DFT results

ordered Mg0.2Cd0.6Zn0.2Te [Cm, monoclinic], (001) in-plane biaxial strain of -2% by GGA-PBEsol → volume per atom 32 Å³ per atom
cubic GeTe [Fm-3m] by GGA-PBE → volume per atom 27 Å³ per atom [experiment: volume 27.27 Å³/atom (diffraction)]
rock-salt MgTe, (001) in-plane biaxial strain of +1.5% by GGA-PBE → volume per atom 28 Å³ per atom [experiment: unstrained MgTe (P63mc): volume 33.00 Å³/atom (diffraction)]
γ-NOTa, (001) in-plane biaxial strain of +1% by PET-OMAD-S (machine-learned potential) → volume per atom 14 Å³ per atom [experiment: unstrained NOTa (C2/m): volume 13.51 Å³/atom (diffraction)]
ordered GaAs0.75P0.25 [P-43m, cubic] by GFN1-xTB (tight binding) → volume per atom 24 Å³ per atom
Ga2Li2Sr [I4/mmm, tetragonal] by PET-OMat-S (machine-learned potential) → volume per atom 22 Å³ per atom
CdGeS2 [I4/mcm, tetragonal], (001) in-plane biaxial strain of +1.2% by rev-vdW-DF2 → volume per atom 27 Å³ per atom
AlBiGaSb [P3m1, trigonal], (0001) in-plane biaxial strain of -1.5% by WC → volume per atom 30 Å³ per atom
Mo3ReS8 [Imm2, orthorhombic], (010) in-plane biaxial strain of -2% by rev-vdW-DF2 → volume per atom 17 Å³ per atom
PbBi2ZrO6 [I-42m] by SevenNet-l3i5 (machine-learned potential) → volume per atom 16 Å³ per atom
ordered In0.75Ga0.25N [P3m1, trigonal], (0001) in-plane biaxial strain of -2% by GGA-PBE → volume per atom 15 Å³ per atom
KLaZr2Se6 [P4/mmm], at 3 GPa by PET-OMat-S (machine-learned potential) → volume per atom 27 Å³ per atom
GaGe2InTe5 [P3m1, trigonal] by rev-vdW-DF2 → volume per atom 28 Å³ per atom
coesite (SiO2) [C2/c], -4.5% biaxial strain in the (001) plane by non-SCC DFTB (tight binding) → volume per atom 10 Å³ per atom [experiment: unstrained SiO2 (C2/c): volume 11.39 Å³/atom (diffraction)]
Mg3ZnO4 [Cmmm] by SevenNet-l3i5+D3(BJ) (machine-learned potential) → volume per atom 9 Å³ per atom
N3TaTiW [Cm, monoclinic], [010] axis strained uniaxially by -0.5% by CHGNet 0.3.0 (machine-learned potential) → volume per atom 10 Å³ per atom
PY [Fm-3m, cubic] by r²SCAN → volume per atom 23 Å³ per atom [experiment: volume 22.69 Å³/atom (diffraction)]
BaHf2O6Sn [Amm2, orthorhombic], [100] axis strained uniaxially by +1% by GGA-PBE → volume per atom 15 Å³ per atom
CuPt-ordered Al0.5Ga0.5As by DFT-LDA → volume per atom 22 Å³ per atom
L12 Au3Pd, [001] axis strained uniaxially by -1.5% by EAM (force field) → volume per atom 16 Å³ per atom
C14 Os2Zr, (0001) in-plane biaxial strain of -2.4% by GGA-PBEsol → volume per atom 16 Å³ per atom [experiment: unstrained Os2Zr (P63/mmc): volume 16.57 Å³/atom (diffraction)]
ordered Sn0.625Si0.375 [P3m1, trigonal], (0001) in-plane biaxial strain of +0.75% by GFN1-xTB (tight binding) → volume per atom 29 Å³ per atom
gamma-AlTi by GGA-PBE → volume per atom 16 Å³ per atom
La2N2S2Sn [P-6m2, hexagonal] by PET-OMAD-S (machine-learned potential) → volume per atom 20 Å³ per atom